Simulation summary

HgTe [F-43m], (110) surface, 9.2 Å film by PBE → E_vac − E_CBM 4.2 eV [experimental value: HgTe (F-43m): electron affinity = 5.5 eV]
GaN, (11-20) face, 14.3 Å film by WC → E_vac − E_CBM 4.0 eV [experimental value: GaN (P63mc): electron affinity = 4.11 eV]
Pb2SeSO6 [Pm] by PBEsol → density 6.870 g/cc, avg. NN distance rNN 1.813 angstrom, a 4.495 angstrom, cell length b 5.407 angstrom, lattice constant c 6.445 angstrom, conventional unit cell angle β 106.5 °
GaAl2P2As [Imm2] by PBE → ΔHf -0.5 eV atom⁻¹
Sn4SSe2Te [Pm] by HSE06@PBE → computed VBM–CBM gap 0.9 eV
GaSbTe3, isolated sheet by PBEsol (remark: doubtful) → vacuum work function 4.9 eV
CoNi2Si6 [Immm], (001) face, 5.7 Å film by RPBE (remark: doubtful: it includes the strain energy of another functional's geometry) → E_surf 1.3 J/m^2
HfSeTe [P3m1], Bi(Se) center, 1 in 9 by PET-OMat-S (machine-learned potential) (remark: doubtful: it includes the strain energy of another functional's geometry) → substitution energy E_sub 2.6 eV
YScN2 [C2/m], (010) surface, 5.0 Å film by SevenNet-0 (machine-learned potential) → E_surf 2.4 J/m^2
Se [P3121], C(i)^{0} center, 27-atom cell by HSE06 → computed largest Eg near the Fermi energy 0.515 eV, computed highest occupied to lowest unoccupied eigenvalue gap 0.515 eV [experimental value: undoped Se (hexagonal (grey, metallic), P3121): band gap = 1.79 eV (300 K)]
Pt2SSe3 [P2/m], isolated sheet, 1 layer by PBEsol → computed VBM–CBM gap 0.2 eV
ZnTa3Ga [Cmmm] by PBEsol → electronic density of states near the Fermi level (within about 0.4 eV) 0.522 states/eV per atom
Ga2AlSb3 [P3m1], (11-20) face, 4.4 Å film by HSE06@PBE → computed lowest direct band-gap energy E_dir 1.832 eV
NiTi2 [Fm-3m], neutral Ni-on-Ti antisite, 24-atom cell, Ti-rich by PET-OMat-S (machine-learned potential) → energy of formation -0.6 eV
tetragonal BaO2 [I4/mmm] by WC → computed lowest direct band-gap energy E_dir 2.139 eV
NaNO2 [Imm2], (100) face, 3.5 Å film by PBEsol → computed VBM–CBM gap 2.8 eV [experimental value: bulk NaNO2 (Imm2): optical gap = 3.22 eV (77 K, optical absorption onset)]